Calculated properties

Si4C3Ge [I-42m], at 5 GPa by r²SCAN0 -> calculated E_gap 1.6 eV
CdZnSnSe4 [I-4], (001) biaxial strain, ε = +2% by HSE06 -> calculated E_gap 1.8 eV
Ca2LaO2 [R-3m] by HSE12 -> calculated E_gap 0.0 eV
RuCuAl4 [P3m1] by HSE06 -> calculated E_gap 0.0 eV
Te2Se [R3m], 0.5 GPa by MN15 -> calculated E_gap 1.8 eV
HfTiNbPd [P4mm] by HSE06 -> calculated E_gap 0.0 eV
Zr2PdZn3In2 [P-4m2] by HSE06 -> calculated E_gap 0.0 eV
Ga2AlTe3 [C2/m], uniaxial ε_[010] = +2.4%, ε_⊥ = 0 by r²SCAN+D3(BJ) -> calculated E_gap 1.4 eV
MgTe [P42/mnm] by GW (G₀W₀@r²SCAN) -> calculated E_gap 4.1 eV [measured: MgTe (phase not stated): band gap = 3.49 eV]
CsCuS [Cmcm], uniaxial [010] strain of +1.2% by HSE06 -> calculated E_gap 2.7 eV
InAlSb2 [R3m], biaxially strained by +1.5% in the (0001) plane, cell otherwise fixed by HSE06 -> calculated E_gap 0.9 eV
MgBi2HfO6 [R3] by PBEsol -> calculated E_gap 3.0 eV
HfTiSe2Te2 [P-3m1], uniaxial [11-20] strain of +0.5% by BEEF-vdW -> calculated E_gap 0.0 eV
TiTa4NbC6 [P3m1] by HSE12s -> calculated E_gap 0.0 eV
Cu7AgO4 [C2/m] by HSEsol -> calculated E_gap 1.8 eV
Pt3ZrS5Te3 [P3m1] by rVV10 -> calculated E_gap 0.0 eV
Ag2HgBr2I2 [P1], (010) biaxial strain, ε = +0.75% by HSE06 -> calculated E_gap 2.3 eV
Heusler Rh2CuSn [Fm-3m] by HSEsol -> calculated E_gap 0.0 eV
Sr3CaS2O2 [Cmmm] by HSE06 -> calculated E_gap 3.4 eV
CaIn2O4 [Cmcm], at the lattice parameters of CaSc2O4 by PBEsol -> calculated E_gap 2.1 eV [measured: unstrained CaIn2O4 (orthorhombic, Pnma): band gap = 3.88 eV (powder, diffuse reflectance)]
CdZn3SSe3 [Cm] by r²SCAN50+SOC -> calculated E_gap 4.7 eV
Pd2NiIn4 [R-3m] by HSE06 -> calculated E_gap 0.0 eV
CsBa2O6At [R-3], at the lattice parameters of RbBa2O6At by HSE06 -> calculated E_gap 3.3 eV
PdSe2Br6 [P-1], 4 GPa by r²SCAN+rVV10 -> calculated E_gap 0.9 eV
Na2LiRhH6 [P-3m1], (0001) biaxial strain, ε = +0.8% by RS-DDH -> calculated E_gap 5.4 eV
YScIn2N4 [I-4m2] by MS0 -> calculated E_gap 1.2 eV
In2AlGaB2P6 [P1] by DD-PBE0 -> calculated E_gap 1.1 eV
InTe [R3m] by LDA -> calculated E_gap 0.2 eV [measured: InTe (tetragonal TlSe-type, I4/mcm): band gap = 0.4 eV (77 K, scanning tunnelling spectroscopy)]
ScSeF [C2/m] by LDA -> calculated E_gap 1.6 eV
Ti4Al3 [P6/mmm], +3% shear strain between [1-100] and [0001] by PBEsol+DMFT -> calculated E_gap 0.0 eV
ZnHfN2 [I41/amd] by MS0 -> calculated E_gap 1.1 eV
Rb2CdZnAs2 [P-6m2] by WC -> calculated E_gap 0.0 eV